First-principles data

[DFT (PBE)] NiAs-type MnSe [P63/mmc, No. 194], (0001)-plane biaxial strain: +2%: lowest optical phonon at the zone centre (negative if imaginary) = 71.60 cm⁻¹
[DFT (PBE)] tetragonal AuCsI3, (100)-plane biaxial strain: -1.2%: lattice constant c = 12.36 Å, density = 5.340 g/cm³, mean distance to the nearest neighbour = 2.977 Å, shortest distance from I to its first shell of neighbours = 2.615 Å, longest distance from I to its first shell of neighbours = 2.701 Å, strain normal to the (100) plane = 0.961 %; vs measured: unstrained AuCsI3 (tetragonal distorted perovskite, I4/mmm): a = 8.285, c = 12.085 Å (single crystal, 298 K, single-crystal X-ray diffraction)